Simulation summary

- Sc$_4$CoCu$_2$Ga [R$\bar{3}$m], +1.2% biaxial strain parallel to (10$\bar{1}$0): PBEsol+DMFT maximum dynamically screened moment of a d shell in the paramagnetic state 0.140 Bohr magnetons, largest instantaneous d-shell magnetic moment 1.437 Bohr magnetons, mass enhancement factor 1.052
- Au15AgSn4 [P4/mmm]: HSE06 density of states within about 0.4 eV of the Fermi energy 0.287 states/eV per atom
- CsHBr$_2$ [I4/mcm], [110], [001] shear strain component = +2.25%: r2SCAN theoretical energy gap 5.25 eV
- ZrSb$_2$O$_6$F$_2$ [P$\bar{3}$m1]: rev-vdW-DF2 volume 15.0 Å³/atom
- silver indium disulfide [P$\bar{4}$m2]: r2SCAN volume 24.5 Å³/atom [measured: AgInS2 (R-3m): volume = 19.76 Å³/atom (diffraction)]
- CH3GeNO [Pnma], at 4 GPa: TASK hole eff. mass (directional harmonic avg.) 2.635 m0
- Mn$_4$Fe$_2$GeSi [P$\bar{4}$m2]: PBEsol (remark: doubtful) density of states within about 0.2 eV of the Fermi energy 0.397 states/eV per atom, near-E$_F$ spin polarization 66.21 %, largest local spin magnetic moment μ$_{spin}$ 2.374 Bohr magnetons
- C$_{52}$H$_{62}$Si$_2$ [P$\bar{1}$]: r²SCAN+D3(BJ) volume 9.1 Å³/atom [measured: volume = 9.34 Å³/atom (123 K, diffraction)]
- PbS [P63mc], +2% biaxial strain in the (0001) plane, other dimensions held: r²SCAN+rVV10 effective mass of electrons 0.23 m0 [measured: unstrained PbS (Fm-3m): electron mass = 0.1 m_e]
- CuAgC$_4$N$_6$ [Amm2], +1% biaxial strain parallel to (001): PBEsol volume 14.3 Å³/atom
- BaPdGa$_6$ [P4/mmm], +1% biaxial strain parallel to (001): PBEsol (remark: doubtful) density of states within about 0.2 eV of the Fermi energy 0.355 states/eV per atom
- Sr$_2$Y$_2$O$_2$S$_3$ [C2/m]: MACE-MPA-0 (machine-learned potential) (remark: without LO-TO splitting) top zone-centre optical mode 568 cm^-1